First-principles data

With r2SCAN, we obtain for Br1 Cs1 Ge1 I2 (P4/mmm) (at the lattice parameters of CsGeClI2) a Hill shear modulus of 15.09 GPa, a Hill Young's modulus EH of 38.11 GPa, a C11 of 51.31 GPa, a C12 of 6.18 GPa and a C13 of 14.04 GPa.
With vdW-DF-cx, we obtain for Zr2HfO6 (I4/mmm) (at 3 GPa) an atomic volume of 10.8 Å^3/atom.
With PBE, we obtain for ScIn2GaO6 (P-6m2) a conduction-band effective mass of 0.23 m_e.
With PBE, we obtain for C54-titanium disilicide (biaxially strained by +0.75% in the (001) plane) an a of 4.838 Å, a b-axis lattice constant of 8.324 Å, a unit-cell parameter c of 8.547 Å, a ρ_calc of 4.015 g/cm^3, a nearest-neighbor distance averaged over all atoms of 2.544 Å and a smallest first-neighbour distance of titanium of 2.560 Å. When TiSi2 (Fddd) is measured, a = 4.8, b = 8.27, c = 8.55 Å (quoted from Rosenkranz and Frommeyer, on the paper's own axes). When unstrained TiSi2 (Fddd) is measured, the density is 4.07 g/cm³.
Calculations on bismuth triselenide (Bi2Se3) (R-3m) with PET-OMat-S (machine-learned potential) yield an atomic volume of 28.1 Å^3/atom. Experiment gives Bi2Se3 (R-3m) a volume of 28.38 Å³/atom (diffraction).
With PET-OMat-S (machine-learned potential), we obtain for Pb3 S2 Te1 (Cmmm) a highest zone-center phonon frequency of the computed cell of 190.2 cm⁻¹ and an energy relative to the ordered I4/mmm structure of 7.993 meV per atom.
Calculations on Cu1 Ni1 (C2/m) (+2.4% axial strain along [010] at fixed cross-section) with CHGNet 0.3.0 (machine-learned potential) yield a strain-induced change in total energy of 4.637 meV per atom and a longitudinal stress in uniaxial tension (+) or compression (−) of 5.373 GPa.
Calculations on C3 Ge1 Sn4 (P3m1) with LAK (remark: doubtful: it includes the strain energy of another functional's geometry) yield a formation energy of 0.79 eV/atom.